DFT results

When the (010) surface of CaV2O6 (space group C2/m) (7.3 Å film) is calculated with HSEsol, the E_vac − E_VBM is 8.42 eV.
We ran r2SCAN on the (111) surface of diamond cubic Si (space group Fd-3m) (9.5 Å film, hydrogen-capped) (remark: doubtful: it includes the strain energy of another functional's geometry) and found that its surface energy referenced to the bulk and molecular H₂ is 0.123 J/m².
We ran LDA on the (1 1 0) facet of tetragonal RuFe₂Ni (space group P4/mmm) (8.4 Å film) and found that its electron work function is 5.09 eV.
When tetragonal zirconium oxysulfide (space group P4/nmm) is calculated with PBEsol, the average volume per atom is 13.4 Å³ per atom. In the lab, ZrOS (P213) shows a volume of 15.40 Å³/atom (diffraction).